First-principles data

| formula | symmetry | system | measured | method | remark | result |
|---|---|---|---|---|---|---|
| FePtCo6 | #123 | - | - | DFT-PBEsol | - | ΔEf 0.0 eV/atom |
| InGa2AlP4 | R3m | - | - | PET-MAD-S 1.6 (machine-learned potential) | - | ΔEf -0.5 eV/atom |
| AuCr2GaO4 | #12 | -2% biaxial strain in the (001) plane | - | DFT-PBEsol | not the ground state | cell length a 12.38 Å; b-axis length 2.869 Å; lattice constant c 5.103 Å; ρ 8.023 g/cc; average nearest-neighbour interatomic distance 1.978 Å; min. O–1NN distance 1.939 Å |
| Li16Ta2As8O | R-3 | - | - | DFT-PBEsol | - | cell volume per atom 17 Å³/atom |
| KHgBr3 | #167 | - | - | PBE+D4 | doubtful: the gap is so narrow that the bands may be inverted | harmonic average of the effective mass of holes over crystal directions 0.654 m0 |
| YMn2Ge2C | #123 | no spin | - | DFT (r2SCAN) | doubtful: it includes the strain energy of another functional's geometry | energy relative to the FM-initialized state 306.2 meV per Mn atom |
| BiSbSe3 | - | 2D form, +1% biaxial strain in its plane | - | DFT-PBE | - | elastic strain energy 1.352 meV per atom; avg. in-plane σ2D (tension > 0) 0.822 N/m |
| ZrNb2N3 | #12 | - | - | DFT-PBE | - | density of states N(E) averaged over approximately EF ± 0.4 eV 0.334 states/eV per atom |
| SnPbSSe | #6 | -2.25% uniaxial strain along [010] | - | TPSS | doubtful: the k-points may have missed a band edge, or a crossing of bands | harmonic average of the effective mass of holes over crystal directions 0.501 m0 |
| ordered LaCl1.5Br1.5 | #174 | - | - | DFT-PBEsol | doubtful | harmonic average of the effective mass of holes over crystal directions 0.937 m0 |
| ordered AlP0.2As0.8 | #160 | - | - | DFT (r2SCAN) | - | harmonic average of the effective mass of holes over crystal directions 0.307 m0 |
| ordered Hf0.5Ti0.5O2 | #119 | - | - | PBE+U | without LO-TO splitting | highest-frequency Γ mode without LO–TO splitting 655 1/cm |
| Ga5AlN6 | #8 | +0.8% biaxial strain in the (001) plane | - | PET-OMAD-S (machine-learned potential) | - | cell volume per atom 11 Å³/atom |
| CuZnAs | F-43m | - | a = 5.872 Å (cubic) | DFT-PBEsol | - | ρ 6.886 g/cc; average nearest-neighbour interatomic distance 2.518 Å; cell length a 5.815 Å; average distance from the Cu site to its 4 nearest neighbors 2.518 Å |
| Ga4Al3As7 | #8 | - | - | HSE06@PBE | - | computed bandgap 1.9 eV |
| orthorhombic CsPbBr3 | #62 | - | - | DFT-PBEsol | doubtful | one-third of the trace of the high-frequency dielectric tensor 4.085; directionally averaged long-wavelength refractive index 2.021 |
| TaW3Si3Ge | #25 | - | - | PET-MAD-S 1.6 (machine-learned potential) | without LO-TO splitting | highest-frequency Γ mode without LO–TO splitting 394 1/cm |
| SrPbTiSnO6 | #25 | +3% biaxial strain in the (001) plane | - | DFT (LDA) | - | cell length a 5.724 Å; b-axis length 5.733 Å; lattice constant c 3.951 Å; ρ 7.138 g/cc; average nearest-neighbour interatomic distance 2.064 Å; min. Sr–1NN distance 2.669 Å |
| β-GaSe | - | - | band gap 2.0 eV | r²SCAN+D3(BJ) | - | computed bandgap 1.5 eV |
| 2H-MoTe2 | #194 | at 0.5 GPa | - | DFT (LDA) | - | electron band mass 0.43 m0 |
| rock-salt AgBr | Fm-3m | started as P21/m | Debye temperature 140 K (calorimetric, Debye fit near T = 0.3 theta) | PET-OMAD-S (machine-learned potential) | - | elastic Debye temperature θD 140.1 K |
| Ni2AsBr | #187 | at 15 GPa | - | DFT (r2SCAN) | doubtful: it relaxed to a cell whose proportions differ from the given one's by over 8% | density of states N(E) averaged over approximately EF ± 0.2 eV 0.627 states/eV per atom; average band velocity magnitude at EF 3.653 10⁵ m/s |
| ZrMn4Al8 | #139 | - | - | LAK | - | computed bandgap 0.0 eV |
| Pt | - | - | volume 15.09 Å³/atom (diffraction) | PW91 | - | cell volume per atom 16 Å³/atom |
| YGa2Al3N6 | #156 | +1% biaxial strain in the (11-20) plane | - | PET-OMAD-S (machine-learned potential) | - | cell volume per atom 12 Å³/atom |
| CaPb3I8 | - | sheet | - | HSE06@PBE | - | conduction band minimum below the vacuum level 3.5 eV |
| MgMn6Ga6 | #191 | - | - | DFT-PBE | doubtful | magnetic moment 0.6 μ_B/atom |
| ordered Ta0.25Nb0.75N | #187 | - | - | PET-OMAD-S (machine-learned potential) | - | wavenumber of the lowest-lying optical phonon at the Brillouin zone centre (negative if imaginary) 173.7 1/cm |
| VW2MoSe8 | #156 | - | - | PBE+D3(BJ) | - | cell volume per atom 20 Å³/atom |
| Cu3HgC | #221 | +2.4% biaxial strain in the (001) plane, other dimensions held | - | DFT-PBE | - | density of states N(E) averaged over approximately EF ± 0.2 eV 0.337 states/eV per atom; elastic strain energy 13.13 meV per atom; mean biaxial stress (tension positive) 6.401 GPa |
| CdS | P63mc | on the lattice of CdSe | unstrained CdS (P63mc): longitudinal speed of sound 4.5 km/s (single crystal, 300 K, piezoelectrically active mode), transverse speed of sound 1.8 km/s (300 K); unstrained CdS (greenockite, P63mc): C44 15.3 GPa (single crystal, 298 K, constant electric field); unstrained CdS (hexagonal, P63mc): C33 93.8 GPa (single crystal, constant electric field), Poisson's ratio 0.38 (293 K, polycrystal average from single-crystal data); unstrained CdS (wurtzite, P63mc): Debye temperature 215 K (calorimetric, low-temperature limit) | PBE+rVV10L | - | elastic stiffness constant C33 59.64 GPa; elastic stiffness constant C44 15.94 GPa; VRH Poisson's ratio 0.246; longitudinal sound velocity vl (polycrystalline) 3.598 km s⁻¹; polycrystalline transverse sound velocity 2.089 km s⁻¹; elastic Debye temperature θD 224.0 K |
| rutile-type IrO2 | - | -1.5% biaxial strain in the (001) plane | unstrained IrO2 (P42/mnm): volume 10.68 Å³/atom (diffraction) | MACE-MPA-0 (machine-learned potential) | - | cell volume per atom 11 Å³/atom |